Simulation summary

BeCdHP (space group No. 156)
functional: GGA-PBEsol
lowest optical-branch frequency at the BZ center (negative for an imaginary mode): 82.72 cm^-1

PbSSeSn (space group No. 25), (100) in-plane biaxial strain of +2%
functional: r²SCAN
lowest optical-branch frequency at the BZ center (negative for an imaginary mode): -126.7 cm^-1

GaN4Sc2Y (space group No. 6)
functional: GGA-PBEsol
lowest optical-branch frequency at the BZ center (negative for an imaginary mode): 83.83 cm^-1
relative permittivity εr (electronic contribution, averaged over directions): 7.084
mean long-wavelength refractive index: 2.662

AuLaPd2 (space group No. 160)
functional: r²SCAN
lowest optical-branch frequency at the BZ center (negative for an imaginary mode): 32.96 cm^-1

AsCo2SiY (space group No. 107), in the YCo2SiP lattice
functional: r²SCAN
lowest optical-branch frequency at the BZ center (negative for an imaginary mode): 176.7 cm^-1

H2SO4 (sulfuric acid) (space group No. 15), 1.5 GPa
functional: r2SCAN+D3(BJ)
lowest optical-branch frequency at the BZ center (negative for an imaginary mode): 57.65 cm^-1

BaInSr2 (space group No. 99), in the Sr2BaAl lattice
functional: GGA-PBEsol
lowest optical-branch frequency at the BZ center (negative for an imaginary mode): 52.54 cm^-1

YGe3 (space group Cmcm), +1% uniaxial strain along [010]
functional: r²SCAN
lowest optical-branch frequency at the BZ center (negative for an imaginary mode): 60.01 cm^-1

Ca2Os2Ge2C (space group C2/m), +2.4% shear strain between [010] and [001]
functional: PET-OMAD-S (machine-learned potential)
lowest optical-branch frequency at the BZ center (negative for an imaginary mode): 72.42 cm^-1

Ag2K2S4Ti (space group No. 21)
functional: HSE
lowest optical-branch frequency at the BZ center (negative for an imaginary mode): 16.84 cm^-1

rhombohedral tungsten disulphide, 2 GPa
functional: rev-vdW-DF2
lowest optical-branch frequency at the BZ center (negative for an imaginary mode): 295.6 cm^-1
mean phonon thermal conductivity κph at a temperature of 300 K: 122.6 W m⁻¹ K⁻¹
lattice thermal conductivity perpendicular to the c axis at room temperature: 180.6 W m⁻¹ K⁻¹
c-axis phonon thermal conductivity κph at room temperature: 6.767 W m⁻¹ K⁻¹
κl,avg (300 K, no isotope scattering): 172.1 W m⁻¹ K⁻¹
observed: WS2 (P63/mmc) at ambient pressure: thermal conductivity = 53 W/(m K) (bilayer), thermal conductivity = 124 W/(m K) (in the basal plane, 295 K), thermal conductivity = 2.9 W/(m K) (along c, 295 K, frequency-domain thermoreflectance)

AgAlSe4Si (space group No. 82)
functional: HSE
lowest optical-branch frequency at the BZ center (negative for an imaginary mode): 50.67 cm^-1

HfInPt2 (space group No. 123)
functional: r²SCAN
lowest optical-branch frequency at the BZ center (negative for an imaginary mode): 52.76 cm^-1

Bi2O6SrZr (space group No. 146), 8 GPa
functional: r2SCAN+D3(BJ)-ATM
lowest optical-branch frequency at the BZ center (negative for an imaginary mode): 98.36 cm^-1
relative permittivity εr (electronic contribution, averaged over directions): 5.427
mean long-wavelength refractive index: 2.330
birefringence (ne − no): -0.099

Ge5Sn3 (space group No. 8), biaxially strained by +3% in the (001) plane, cell otherwise fixed
functional: GGA-PBEsol
lowest optical-branch frequency at the BZ center (negative for an imaginary mode): 42.22 cm^-1

Co2Fe3 (space group No. 12), (001) in-plane biaxial strain of +1.2%
functional: MEAM (force field)
lowest optical-branch frequency at the BZ center (negative for an imaginary mode): 90.54 cm^-1